A (111)-oriented film of Ag₂O (~11 Å thick) was studied in DFT-PBEsol, where its lattice parameter along the a axis equals 6.652 angstrom, its average nearest-neighbor distance ⟨dNN⟩ equals 2.045 angstrom and its thickness between the outermost atoms equals 9.570 angstrom. Within DFT-PBEsol, substitutional O on the N site (site 3 of 4) in GeSi₂N₄ (P2₁/m, monoclinic) (1 of 16 replaced) is found to have a lattice parameter along the a axis of 7.804 angstrom, a cell length b of 2.955 angstrom, a c lattice constant of 7.822 angstrom, an avg. dopant–NN distance (3 neighbors) of 1.879 angstrom and a volumetric strain based on volume per atom of 1.282 %. Cl substituting for O (site 1 of 3) in Ta2O5 (Cmmm) (5% Cl) was studied in DFT-r2SCAN, where its lattice parameter along the a axis equals 3.835 angstrom, its cell length b equals 13.06 angstrom, its c lattice constant equals 3.894 angstrom, its avg. dopant–NN distance (2 neighbors) equals 2.450 angstrom and its volumetric strain based on volume per atom equals 0.247 %. Within DFT-PBE, K₃AgCr₂O₈ (P3̄m1, trigonal) is found to have a lattice parameter along the a axis of 5.942 angstrom, a c lattice constant of 7.665 angstrom, a ρ_calc of 3.239 g/cm^3, an average nearest-neighbor distance ⟨dNN⟩ of 1.944 angstrom and an average distance from Cr to its 4 nearest neighbors of 1.663 angstrom. Substitutional F on the O site (next to 1 Nb and 2 V) in VNbO₄ (Imm2, orthorhombic) (with 12.5% fluorine) was studied in DFT-PBEsol, where its lattice parameter along the a axis equals 3.924 angstrom, its cell length b equals 5.954 angstrom, its c lattice constant equals 9.288 angstrom, its avg. dopant–NN distance (3 neighbors) equals 2.128 angstrom and its volumetric strain based on volume per atom equals 3.054 %. Within DFT (LDA), Ta2NbAl9 (C2/m) is found to have a lattice parameter along the a axis of 13.68 angstrom, a cell length b of 5.369 angstrom, a c lattice constant of 5.013 angstrom, a ρ_calc of 6.328 g/cm^3, an average nearest-neighbor distance ⟨dNN⟩ of 2.682 angstrom and a β angle of the conventional unit cell of 95.87 °. Cu₂ZrP₂ (P3̄m1, trigonal) was studied in DFT-PBEsol, where its lattice parameter along the a axis equals 3.772 angstrom, its c lattice constant equals 6.082 angstrom, its ρ_calc equals 6.210 g/cm^3, its average nearest-neighbor distance ⟨dNN⟩ equals 2.349 angstrom and its smallest interatomic separation equals 2.270 angstrom. Within DFT-PBEsol, substitutional Cl on the Se site in ordered Hg₀.₅Zn₀.₅S₀.₅Se₀.₅ (Pmm2, orthorhombic) (1 of 8 replaced) is found to have a lattice parameter along the a axis of 3.995 angstrom, a cell length b of 4.082 angstrom, a c lattice constant of 5.884 angstrom, an avg. dopant–NN distance (4 neighbors) of 2.750 angstrom and a volumetric strain based on volume per atom of 1.327 %. Within DFT-PBE, CsCl-type MgLa is found to have a lattice parameter along the a axis of 3.963 angstrom, a ρ_calc of 4.353 g/cm^3, an average nearest-neighbor distance ⟨dNN⟩ of 3.432 angstrom and a smallest interatomic separation of 3.432 angstrom. In experiments on it, a = 3.973 Å (CsCl type). Within DFT-PBEsol, substitutional Cu on the Co site in CoNi₃Al₄ (R3̄m, rhombohedral) (1 of 4 replaced) is found to have a lattice parameter along the a axis of 4.046 angstrom, a c lattice constant of 19.82 angstrom, an avg. dopant–NN distance (8 neighbors) of 2.510 angstrom and a volumetric strain based on volume per atom of 0.783 %. Within DFT-PBEsol, substitutional Sb on the Nb site in ordered HfTa₁.₅Nb₀.₅N₃ (P6̄m2, hexagonal) (1 of 4 replaced) is found to have a lattice parameter along the a axis of 3.011 angstrom, a c lattice constant of 16.62 angstrom, an avg. dopant–NN distance (6 neighbors) of 2.337 angstrom and a volumetric strain based on volume per atom of 1.459 %. LiAg3O2 (Ibam) was studied in DFT-PBEsol, where its lattice parameter along the a axis equals 5.921 angstrom, its cell length b equals 9.800 angstrom and its c lattice constant equals 5.638 angstrom. As measured, it has a = 5.974, b = 9.945, c = 5.694 Å (diffraction, on the paper's own axes). Hf4N3 (R3m) was studied in DFT-PBE, where its lattice parameter along the a axis equals 3.192 angstrom and its c lattice constant equals 31.72 angstrom. Substitutional N on the O site (next to 1 Ta) in Ba₂FeTaO₆ (P4/mmm, tetragonal) (with 16.7% nitrogen) was studied in DFT-PBE, where its lattice parameter along the a axis equals 4.044 angstrom, its c lattice constant equals 8.391 angstrom, its average distance from the dopant site to its nearest neighbor equals 1.758 angstrom and its volumetric strain based on volume per atom equals -0.279 %. jacutingaite (Pt₂HgSe₃) was studied in DFT-r2SCAN, where its lattice parameter along the a axis equals 7.433 angstrom and its c lattice constant equals 5.396 angstrom. When it is measured, a = 7.348, c = 5.295 Å (jacutingaite, powder X-ray diffraction). Within DFT-PBEsol, substitutional Al on the Si site in Cs₂SiSe₃ (C2/m, monoclinic) (with 25% aluminum) is found to have a lattice parameter along the a axis of 14.16 angstrom, a cell length b of 7.307 angstrom, a c lattice constant of 10.28 angstrom, an avg. dopant–NN distance (4 neighbors) of 2.396 angstrom and a volumetric strain based on volume per atom of 0.678 %. Within DFT-PBEsol, substitutional Cd on the Al site in ZrZn₂Al (P4/mmm, tetragonal) (with 12.5% cadmium) is found to have a lattice parameter along the a axis of 4.024 angstrom, a c lattice constant of 4.048 angstrom, an avg. dopant–NN distance (12 neighbors) of 2.883 angstrom and a volumetric strain based on volume per atom of 1.039 %. Substitutional Ta on the W site (site 1 of 3) in ordered W₀.₇₅Mo₀.₂₅O₃ (P4, tetragonal) (1 of 6 replaced) was studied in DFT-PBE, where its lattice parameter along the a axis equals 5.356 angstrom, its c lattice constant equals 8.101 angstrom, its avg. dopant–NN distance (5 neighbors) equals 1.938 angstrom and its volumetric strain based on volume per atom equals 2.222 %. γ-InSe was studied in PBE+D3(BJ), where its lattice parameter along the a axis equals 4.033 angstrom, its c lattice constant equals 24.87 angstrom, its ρ_calc equals 5.512 g/cm^3, its average nearest-neighbor distance ⟨dNN⟩ equals 2.659 angstrom and its average spacing between adjacent layers equals 8.289 angstrom. When InSe (R3m) is measured, a = 4, c = 24.946 Å (γ-3R, single crystal) and the density is 5.59 g/cm³ (rhombohedral). Within DFT (LDA), substitutional Cl on the O site in ZrOS (P2₁3, cubic) (1 of 8 replaced) is found to have a lattice parameter along the a axis of 5.708 angstrom, an avg. dopant–NN distance (3 neighbors) of 2.427 angstrom and a volumetric strain based on volume per atom of 4.857 %. Within DFT-PBE, Au₂Cu (P3̄m1, trigonal) is found to have a lattice parameter along the a axis of 2.897 angstrom and a c lattice constant of 6.706 angstrom. Within DFT-PBE, Al₃Ag (Pm3̄m, cubic) is found to have a lattice parameter along the a axis of 4.075 angstrom, a ρ_calc of 4.633 g/cm^3, an average nearest-neighbor distance ⟨dNN⟩ of 2.882 angstrom and an average distance from Ag to its 12 nearest neighbors of 2.882 angstrom. Within DFT-PBEsol, ordered Ge₁.₅Si₁.₅N₄ (R3̄m, rhombohedral) is found to have a lattice parameter along the a axis of 5.633 angstrom, a c lattice constant of 13.88 angstrom, a ρ_calc of 5.409 g/cm^3, an average nearest-neighbor distance ⟨dNN⟩ of 1.885 angstrom and an average distance from Ge to its 4 nearest neighbors of 1.905 angstrom. Within DFT-PBE, N substituting for C (next to 4 Ta) in TaSiC2 (P63mc) (1 in 24) is found to have a lattice parameter along the a axis of 3.227 angstrom, a c lattice constant of 21.91 angstrom, an avg. dopant–NN distance (4 neighbors) of 2.039 angstrom and a volumetric strain based on volume per atom of -0.337 %. Within DFT-PBEsol, substitutional vanadium on the Ti site in TiSi₂O₆ (C2, monoclinic) (1 of 4 replaced) is found to have a lattice parameter along the a axis of 9.390 angstrom, a cell length b of 4.930 angstrom, a c lattice constant of 5.652 angstrom, an avg. dopant–NN distance (4 neighbors) of 1.780 angstrom and a volumetric strain based on volume per atom of -0.858 %. In substituting for Sn in Pb2SnSe3 (P-3m1) (1 in 4) was studied in DFT-PBE, where its lattice parameter along the a axis equals 4.349 angstrom, its c lattice constant equals 10.69 angstrom, its avg. dopant–NN distance (6 neighbors) equals 3.004 angstrom and its volumetric strain based on volume per atom equals -0.559 %. Within DFT-PBE, Mg2ZnO3 (C2/m) is found to have a lattice parameter along the a axis of 5.245 angstrom, a cell length b of 9.078 angstrom and a c lattice constant of 5.235 angstrom. Within DFT-PBEsol, Si substituting for As in CuAu-ordered Ga2AsSb (P-4m2) (1 in 8) is found to have a lattice parameter along the a axis of 4.164 angstrom, a c lattice constant of 5.912 angstrom, an avg. dopant–NN distance (4 neighbors) of 2.426 angstrom and a volumetric strain based on volume per atom of -0.500 %. Within DFT-r2SCAN, As substituting for S (site 4 of 5) in Ba4Se3S5 (P1) (1 in 15) is found to have a lattice parameter along the a axis of 4.843 angstrom, a cell length b of 9.283 angstrom, a c lattice constant of 9.608 angstrom, an average distance from the dopant site to its nearest neighbor of 2.368 angstrom and a volumetric strain based on volume per atom of 0.565 %. Within DFT-PBEsol, ordered Ba₀.₅Sr₀.₅HfO₃ (P4/mmm, tetragonal) is found to have a lattice parameter along the a axis of 4.133 angstrom, a c lattice constant of 8.266 angstrom, a ρ_calc of 7.971 g/cm^3, an average nearest-neighbor distance ⟨dNN⟩ of 2.229 angstrom and an average distance from Hf to its 6 nearest neighbors of 2.067 angstrom. Within DFT-PBE, LaLuO₃ (P3m1, trigonal) is found to have a lattice parameter along the a axis of 3.764 angstrom and a c lattice constant of 5.996 angstrom. Within DFT-PBE, a two-dimensional structure of HfTaSe₄ is found to have a lattice parameter along the a axis of 3.620 angstrom, a cell length b of 6.287 angstrom and a thickness between the outermost atoms of 3.257 angstrom.